| compound | space group | system | experiment | functional | mean atomic volume [Å³ per atom] |
|---|---|---|---|---|---|
| 1T-SnSe2 | P-3m1 | +1.5% uniaxial strain along [11-20] | unstrained SnSe2 (P-3m1): volume 25.73 Å³/atom (diffraction) | rVV10 | 27 |